Computed values

| Crystal | Symmetry | Case | Theory | Remark | Result | lab value |
|---|---|---|---|---|---|---|
| Y3Ni6Sn5 | Immm | - | r²SCAN | - | modulus of rigidity 49 GPa; Young's modulus 128 GPa | - |
| clinopyroxene zinc metasilicate | C2/c | - | r²SCAN | - | hydrogenic donor binding energy 123.1 meV; hydrogenic donor radius 7.4 angstrom; static dielectric constant for point-charge screening 8.1 | - |
| Zr3PbC | Cmcm | - | r²SCAN | - | magnetic moment per atom 0.00 Bohr magnetons per atom | - |
| ScSiI | P-3m1 | - | r2SCAN+rVV10 | - | volume 24.7 Å3/atom | - |
| Nb3SbTe3 | P63/m | - | r2SCAN+rVV10 | - | incompressibility 71 GPa | - |
| AgHg2BSe4 | I-4 | - | r2SCAN+rVV10 | - | mass density 7.31 g cm⁻³; energy relative to competing phases 49 meV per atom; atomisation energy per atom 2.88 eV atom⁻¹ | - |
| β-Al2TiO5 | Cmcm | - | HSE06 | - | smallest HSE06 direct gap between the first and second conduction bands near the band edge (up to 5 eV) 0.00 eV | - |
| Cd5Te4S | R3m | - | r2SCAN+rVV10 | - | E_form -0.54 eV atom⁻¹ | - |
| calcite-type gallium orthoborate | R-3c | - | r²SCAN | - | incompressibility 215 GPa | - |
| LiSrP | P63/mmc | - | r²SCAN | - | volume 22.2 Å3/atom | - |
| chalcopyrite zinc silicon diarsenide | I-42d | - | r²SCAN | - | r2SCAN high-frequency relative permittivity 10.97 | electronic permittivity = 10.475 (along c) |
| Ba2U2O7 | Imma | (001) surface | r²SCAN | - | surface energy σ 1.12 J m⁻² | - |
| Sc5Ge2(111) surface | C2/c | - | r²SCAN | - | WF 2.95 eV | - |
| AgV2S4 | P3m1 | - | r2SCAN+rVV10 | - | E_form -0.90 eV atom⁻¹ | - |
| PbGe2O6 | P-31m | - | a search for hops corrected in HSE06 (with a learned potential, which alone relaxed some or all structures) | - | activation energy for oxygen migration by the vacancy mechanism along the most favourable path, calculated with HSE06 1.44 eV | - |
| Pb5Zr5O14(012) surface | P1 | - | r2SCAN+U+rVV10 | - | surface energy σ 1.04 J m⁻² | - |
| C14 SrMg2 | - | - | r²SCAN | - | magnetic moment per atom 0.00 Bohr magnetons per atom | - |
| Ca6AuIn2 | P42/mnm | - | r²SCAN | - | E_form -0.53 eV atom⁻¹ | - |
| Nb5Mo5Si6 | Cm | - | r²SCAN | - | mass density 7.66 g cm⁻³; energy relative to competing phases 60 meV per atom; atomisation energy per atom 6.03 eV atom⁻¹; electronic DOS g(E_F) 0.57 per eV per atom | - |
| T2-MgAl2C2 | P-3m1 | face: (1 0 0) | a search for surface states (r2SCAN) | - | computed total in-gap energy width of surface states 0.75 eV; computed extension of filled surface states into the gap from the valence band edge 0.00 eV; computed band gap narrowing due to unoccupied surface states 0.75 eV | - |
| Ag3SbTe2S2(001) surface | C2 | atoms: as cut | r2SCAN+rVV10 | - | depth of the valence band maximum below the vacuum level in semilocal DFT 4.81 eV; electron affinity at the semilocal level 4.27 eV | - |
| WSb2O6 | C2/m | - | HSE06 | - | computed smallest direct gap 2.52 eV; computed band gap with SOC 2.52 eV | WSb2O6 (P-1): band gap = 2.42 eV (nanostructure, UV-vis absorption edge of a suspension), band gap = 2.38 eV (nanostructure, UV-vis absorption edge of a suspension) |
| Ca8Mg8GeO4(AsO4)7F8 | C2 | - | r2SCANh | the magnetic order is undecided | magnetic moment per atom 0.02 Bohr magnetons per atom | - |
| LiPdAl2 | Fm-3m | - | PBEsol | - | E_form -0.65 eV atom⁻¹ | - |
| Ge5Te6 | C2/m | - | r2SCAN+rVV10 | - | E_form -0.01 eV atom⁻¹ | - |
| BiGeTe3 | P-31m | - | r2SCAN+rVV10 | - | energy to create one tellurium vacancy on a crystal facet 1.21 eV | - |
| vanadium(IV) oxide(001) surface | C2 | - | r²SCAN | - | surface energy σ 0.58 J m⁻² | - |
| Co3Pt2Ga8 | Cmmm | - | r²SCAN | - | modulus of rigidity 55 GPa; Young's modulus 145 GPa | - |
| CaSnF6 | R-3 | - | r²SCAN | - | mass density 3.31 g cm⁻³; energy relative to competing phases -90 meV per atom; atomisation energy per atom 4.65 eV atom⁻¹ | - |
| K2Cr2O7 | C2/c | - | r²SCAN | - | mass density 2.75 g cm⁻³; energy relative to competing phases -34 meV per atom; atomisation energy per atom 4.63 eV atom⁻¹ | K2Cr2O7 (P-1): cohesive energy = 4777.4 kJ/mol (enthalpy of atomisation at 298 K); K2Cr2O7 (lopezite, P-1): density = 2.7 g/cm³ |
| Ti2Si | I4/mcm | - | r²SCAN | - | modulus of rigidity 109 GPa; Young's modulus 264 GPa | - |
| K2AgNbS4 | Fddd | - | DD-r2SCANH with spin-orbit coupling | - | computed VBM–CBM gap 3.96 eV | - |